Simulation summary

HSE06@PBE predicts that a neutral Ge-on-Si antisite (site 1 of 2) in GeSi2N4 (Cc) (28-atom cell) has a theoretical largest eigenvalue gap in the neighborhood of the Fermi level of 4.620 eV and a theoretical HOMO-LUMO gap of 4.620 eV.

PBE+D3(BJ) predicts that a neutral N interstitial in Ge3N4 (I-43d) (28-atom cell, Ge-rich) (remark: doubtful: it includes the strain energy of another functional's geometry) has an energy of formation of 3.89 eV.

HSE06@PBE gives PbSn<sub>2</sub>O<sub>3</sub> (P2<sub>1</sub>/m) a theoretical E<sub>g</sub> (direct) of 2.421 eV.

DFT (PBE) gives ZnSiO3 (C2/m) a theoretical band gap E<sub>g</sub> of 2.78 eV.

GW (G₀W₀@PBEsol) predicts that zinc-blende aluminium arsenide has a theoretical band gap E<sub>g</sub> of 1.92 eV. Experiment gives it a band gap of 2.16 eV.

DFT (PBE) predicts that PdAl(001) surface (P2<sub>1</sub>3) (4.9 Å film) has a work function φ of 4.57 eV.

PBE0 gives SbI3F8 (P-1) a theoretical band gap E<sub>g</sub> of 3.49 eV.

SevenNet-l3i5+D3(BJ) (machine-learned potential) predicts that ordered ScIn<sub>0.5</sub>Ga<sub>0.5</sub>O<sub>3</sub> (R3) has a formation energy per atom of -2.66 eV atom⁻¹.